formula & space group & system & method & remark & result & lab value \\
\hline
Sc-Co-Zn-Al compound Sc$_{4}$CoZnAl$_{2}$ & R$\bar{3}$m, #166 & - & GGA-PBEsol & - & DOS within ~0.4 eV of E$_{F}$ 0.588 states/eV per atom; spin polarization near E$_{F}$ 10.07 %; maximum atom-resolved spin moment 0.863 μ_B & - \\
Ti-Nb-Cd compound TiNb$_{2}$Cd & P4$_{2}$/mmc, #131 & - & HISS & - & DOS within ~0.4 eV of E$_{F}$ 0.870 states/eV per atom & - \\
MoTe$_{2}$F & R$\bar{3}$m, #166 & - & RPA@r²SCAN & doubtful: the cell's symmetry or starting geometry may have kept it from a lower structure & ΔH$_{f}$ -0.33 eV per atom & - \\
Mo-Al compound MoAl$_{5}$ & P6$_{3}$22, #182 & - & AM05 & - & DOS within ~0.4 eV of E$_{F}$ 0.199 states/eV per atom & - \\
Al-Sn-Bi compound Al$_{2}$SnBi$_{2}$ & I4/mmm, #139 & - & PET-OMAD-S (machine-learned potential) & - & ΔH$_{f}$ 0.18 eV per atom & - \\
Pd-Pt-Co-Ni compound Pd$_{2}$Pt$_{2}$CoNi & P4mm, #99 & 1 + 1 superlattice & HSE & doubtful: it includes the strain energy of another functional's geometry & ΔH$_{f}$ -0.30 eV per atom & - \\
TaIr3 & P63/mmc & - & mBEEF & - & ΔH$_{f}$ -0.72 eV per atom & - \\
tungsten selenide (WSe$_{2}$) & R$\bar{3}$m, #166 & - & r²SCAN+rVV10 & - & cell volume per atom 20.5 Å3/atom & WSe2 (P63/mmc): volume 20.26 Å³/atom (diffraction) \\
sodium strontium selenide (Na$_{2}$SrSe$_{2}$) & P$\bar{3}$m1, #164 & - & SOGGA & - & average electron effective mass 0.21 m_0 & - \\
B1 ZnS & - & - & GGA-PBEsol & - & DOS within ~0.4 eV of E$_{F}$ 0.275 states/eV per atom & - \\
Mg-Co-Ni-In compound MgCoNiIn & F$\bar{4}$3m, #216 & - & GGA-PBEsol & - & net spin moment 0.07 μB per atom & - \\
zinc tungsten nitride (ZnWN$_{2}$) & P6$_{3}$mc, #186 & - & r²SCAN & - & unit-cell parameter a 2.923 Å; c-axis length 11.48 Å; volumetric mass density 10.84 g/cm^3; mean distance to the closest neighbouring atom 1.994 Å; mean interatomic distance between tungsten and its 6 nearest neighbouring atoms 2.119 Å & - \\
manganese iron cobalt germanide (MnFeCo$_{2}$Ge$_{2}$) & Pmc2$_{1}$, #26 & 1 + 1 superlattice & v2-sregTM & - & theoretical energy gap 0.00 eV & - \\
V-Pd-Au compound VPdAu & Pmmn, #59 & 2 + 2 superlattice & GGA-PBEsol & - & DOS within ~0.4 eV of E$_{F}$ 0.838 states/eV per atom & - \\
TlRbLi$_{2}$TeSe & P4mm, #99 & 1 + 1 superlattice & MACE-MPA-0 (machine-learned potential) & - & cell volume per atom 29.4 Å3/atom & - \\
MgYAu2Zn2 & P-3m1 & - & SevenNet-l3i5 (machine-learned potential) & - & G$_{VRH}$ 17.40 GPa; Young's modulus (Voigt–Reuss–Hill average) 48.74 GPa; C11 138.1 GPa; C12 101.6 GPa; C13 53.95 GPa; C33 87.97 GPa & - \\
Cr3Mo3Ge2 & R32 & 1 + 1 superlattice & SevenNet-0 (machine-learned potential) & - & cell volume per atom 13.7 Å3/atom & - \\
Ag-Au compound AgAu & P4/mmm, #123 & 3 + 3 superlattice & PBEsol+D3 & - & cell volume per atom 16.7 Å3/atom & - \\
ordered YSi$_{1.5}$Ge$_{1.5}$ & Amm2, #38 & 1 + 1 superlattice & r²SCAN & - & volumetric mass density 5.018 g/cm^3; mean distance to the closest neighbouring atom 2.548 Å; unit-cell parameter a 3.825 Å; lattice parameter b 3.943 Å; c-axis length 21.07 Å; mean interatomic distance between germanium and its 2 nearest neighbouring atoms 2.545 Å & - \\
FeNiZn$_{4}$CdAg & Pmmm, #47 & 1 + 1 superlattice & DFT-LDA & - & DOS within ~0.4 eV of E$_{F}$ 0.562 states/eV per atom; spin polarization near E$_{F}$ -29.17 %; maximum atom-resolved spin moment 2.038 μ_B & - \\
Ta-W-Ru-In compound TaWRu$_{4}$In$_{2}$ & P$\bar{3}$m1, #164 & 3 + 3 superlattice & GGA-PBEsol & - & cell volume per atom 15.5 Å3/atom & - \\
Ag-Au-In-Sn compound Ag$_{4}$Au$_{2}$InSn & P3m1, #156 & 2 + 2 superlattice & GGA-PBEsol & - & DOS within ~0.4 eV of E$_{F}$ 0.310 states/eV per atom & - \\
GaAlSeS & - & 2D sheet, two layers, turned 180°, Se over Se & DFT-LDA & doubtful & ionization potential 5.16 eV & - \\
Ta-Ni-Pt compound TaNiPt & Amm2, #38 & 1 + 1 superlattice & r²SCAN & - & mean interatomic distance between nickel and its 12 nearest neighbouring atoms 2.769 Å & - \\